| compound | space group | system | theory | volume [Å³/atom] | experiment |
|---|---|---|---|---|---|
| Ca2Mn3O8 | C2/m | - | CHGNet 0.3.0 (machine-learned potential) | 12.1 | volume 11.53 Å³/atom (diffraction) |
| TaZrC2 | P4/nmm | - | GGA-PBEsol | 11.8 | - |
| orthorhombic BaTiO3 | - | - | rSCAN | 13.1 | volume 12.87 Å³/atom (diffraction) |
| AlNbO4 | Cmmm | +1% uniaxial strain along [001] | DFT-LDA | 10.1 | - |
| YScAl2N4 | R-3m | - | PET-OMAD-S (machine-learned potential) | 10.5 | - |
| Ga4Se3S | R3m | -0.8% biaxial strain in the (0001) plane | PET-OMat-S+D3(BJ) (machine-learned potential) | 23.4 | - |
| Hf5CoBi3 | P63/mcm | - | GGA-PBE | 21.8 | - |
| ScInSi2O7 | C2 | +1% biaxial strain in the (001) plane | GGA-PBEsol | 11.9 | - |
| rutile SnO2 | - | at 8 GPa | GGA-PBEsol | 11.7 | SnO2 (P42/mnm) at ambient pressure: volume 11.91 Å³/atom (diffraction) |
| zinc-blende GaSb | - | - | DFT-LDA | 27.6 | - |
| Sr2MgReO6 | Fm-3m | - | SevenNet-l3i5 (machine-learned potential) | 12.7 | Sr2MgReO6 (I4/mmm): volume 12.30 Å³/atom (diffraction) |
| marcasite-type RuAs2 | Pnnm | +0.75% uniaxial strain along [010] | SevenNet-l3i5 (machine-learned potential) | 17.3 | unstrained RuAs2 (Pnnm): volume 16.61 Å³/atom (diffraction) |
| NbW2MoS8 | P3m1 | at 4 GPa | GFN1-xTB (tight binding) | 16.0 | - |
| CdSnO3 | C2/m | +2.4% biaxial strain in the (100) plane | GGA-PBEsol | 14.2 | - |
| CoSi | Fm-3m | - | MACE-MPA-0 (machine-learned potential) | 12.8 | - |
| tetragonal GeO2 | - | - | SevenNet-0+D3(BJ) (machine-learned potential) | 9.6 | volume 9.26 Å³/atom (diffraction) |
| Sc2O3 | R-3c | -3% uniaxial strain along [1-100] | rigid-ion Morse (force field) | 11.6 | unstrained Sc2O3 (Ia-3): volume 11.80 Å³/atom (diffraction) |
| B2 NiAl | - | at 2 GPa | DFT-LDA | 11.1 | NiAl (Pm-3m) at ambient pressure: volume 11.96 Å³/atom (diffraction) |
| Ti3Mo3C2N4 | P3m1 | - | r²SCAN | 10.1 | - |
| CdZnSn4O10 | Amm2 | -1% biaxial strain in the (010) plane | r²SCAN | 13.5 | - |
| B2 NiSi | Pm-3m | - | RPBE | 11.6 | NiSi (Pnma): volume 12.09 Å³/atom (diffraction) |
| In3Al3P5As | P3m1 | - | GGA-PBEsol | 23.2 | - |
| LiRhAl2 | Fm-3m | - | GGA-PBEsol | 13.4 | volume 13.35 Å³/atom (diffraction) |
| NaBaTiBiO6 | F-43m | at 3 GPa | r²SCAN | 13.0 | - |
| RbPb2Cl5 | I4/mcm | at 3 GPa | GGA-PBEsol | 24.7 | - |
| LuTaO4 | P21 | - | SCAN | 11.5 | LuTaO4 (P2/c): volume 11.92 Å³/atom (diffraction) |
| PtCoPd | Imm2 | - | PET-OMat-S (machine-learned potential) | 14.1 | - |
| AgCuS | Cmcm | -1.2% uniaxial strain along [100] | GGA-PBEsol | 17.6 | unstrained AgCuS (Cmcm): volume 18.00 Å³/atom (diffraction) |
| CaCuO2 | Cmcm | - | GGA-PBE | 13.0 | - |
| Si3As4 | I-43d | - | PET-MAD-S 1.6 (machine-learned potential) | 21.3 | - |
| Sr2NCl | R-3m | - | PBE+D3(BJ) | 22.8 | volume 22.81 Å³/atom (diffraction) |
| InIr | Pm-3m | - | GGA-PBE | 17.4 | - |